Li2ClI (R-3m) by MACE-MPA-0 (machine-learned potential) -> mean atomic volume 22.5 A^3/atom
β-BiI (C2/m), +1% biaxial strain in the (100) plane by PET-OMAD-S+D3(BJ) (machine-learned potential) -> mean atomic volume 36.1 A^3/atom [experiment: unstrained BiI (C2/m): volume = 39.78 Å³/atom (diffraction)]
ZrVC2 (P4/mmm), under biaxial strain of -1.5% in the (001) plane by PBE -> mean atomic volume 10.9 A^3/atom
SnZnO2 (P3m1) by SevenNet-0 (machine-learned potential) -> mean atomic volume 16.2 A^3/atom
Ca2SSe (P-6m2) by PBE -> mean atomic volume 30.4 A^3/atom
Ru9Pt (P-6m2), under biaxial strain of -1.5% in the (10-10) plane by PBEsol -> mean atomic volume 13.2 A^3/atom
Pd2Ni6Ge7Si (Pm), under biaxial strain of +0.5% in the (001) plane by PBEsol -> mean atomic volume 13.7 A^3/atom
millerite (NiS), under biaxial strain of -1% in the (0001) plane by PET-MAD-S 1.6 (machine-learned potential) -> mean atomic volume 13.5 A^3/atom [experiment: unstrained NiS (R3m): volume = 13.96 Å³/atom (diffraction)]
AuInAl (F-43m) by SevenNet-0 (machine-learned potential) -> mean atomic volume 21.8 A^3/atom
CaF2-type CoSi2, at 3 gigapascals by GFN1-xTB (tight binding) -> mean atomic volume 13.5 A^3/atom [experiment: CoSi2 (Fm-3m) at ambient pressure: volume = 12.87 Å³/atom (diffraction)]
hexagonal Lu2O3 by WC -> mean atomic volume 12.0 A^3/atom [experiment: Lu2O3 (I213): volume = 13.94 Å³/atom (diffraction)]
ZrSiO4 (Cm) by rigid-ion Morse (force field) -> mean atomic volume 24.4 A^3/atom [experiment: ZrSiO4 (I41/amd): volume = 10.90 Å³/atom (diffraction)]
Ta3VO10 (Pm), under biaxial strain of +0.75% in the (100) plane by PBEsol -> mean atomic volume 13.5 A^3/atom
antiperovskite Sc3InN by PET-OMat-S (machine-learned potential) -> mean atomic volume 17.9 A^3/atom [experiment: volume = 17.60 Å³/atom (diffraction)]
Ca3PSb (Pmm2) by r²SCAN+D3(BJ) -> mean atomic volume 34.1 A^3/atom
TiN (P63/mmc) by PBEsol -> mean atomic volume 9.6 A^3/atom [experiment: TiN (Fm-3m): volume = 9.49 Å³/atom (diffraction)]
HfZrTiGeO8 (I-4), +1% biaxial strain in the (001) plane by PBE -> mean atomic volume 10.9 A^3/atom
Mg2TiGeO6 (R3), at 20 gigapascals by rigid-ion Morse (force field) -> mean atomic volume 9.4 A^3/atom
ZrGeO4 (P-421m) by rigid-ion Morse (force field) -> mean atomic volume 11.1 A^3/atom [experiment: ZrGeO4 (I41/a): volume = 10.41 Å³/atom (diffraction)]
SnSi6C7 (R3m), under biaxial strain of -2% in the (11-20) plane by PBE -> mean atomic volume 10.9 A^3/atom
β-Ga2O3 (C2/m), under biaxial strain of +4.5% in the (001) plane by MACE-MPA-0+D3(BJ) (machine-learned potential) -> mean atomic volume 11.4 A^3/atom [experiment: unstrained Ga2O3 (C2/m): volume = 10.44 Å³/atom (273 K, diffraction)]
hexagonal close-packed Ti, under biaxial strain of +1% in the (0001) plane by MEAM (force field) -> mean atomic volume 17.6 A^3/atom [experiment: unstrained Ti (P63/mmc): volume = 17.64 Å³/atom (diffraction)]
Pb2HfTiO6 (P4/mmm) by PBEsol -> mean atomic volume 12.9 A^3/atom
PbFe2SnO6 (R3), -2.4% uniaxial strain parallel to [0001] by PBEsol -> mean atomic volume 11.7 A^3/atom
W2MoGe3Si3 (Cm), +1.5% uniaxial strain parallel to [001] by SevenNet-0 (machine-learned potential) -> mean atomic volume 14.6 A^3/atom
Sr2HfZrO6 (I4/m) by PBEsol -> mean atomic volume 13.6 A^3/atom
NiRh2Al5 (Pmm2) by PBEsol -> mean atomic volume 13.8 A^3/atom
NiAs-type ScTe, under biaxial strain of +1% in the (0001) plane by AM05 -> mean atomic volume 24.9 A^3/atom
Sb3Al3N2As4 (P3m1) by MACE-MPA-0 (machine-learned potential) -> mean atomic volume 23.0 A^3/atom
CuInSn2P4 (I-4) by PET-OMAD-S (machine-learned potential) -> mean atomic volume 23.1 A^3/atom
ZrTiO4 (Pmn21) by r2SCAN -> mean atomic volume 18.9 A^3/atom
ScNbCS (R3m) by PBEsol -> mean atomic volume 13.9 A^3/atom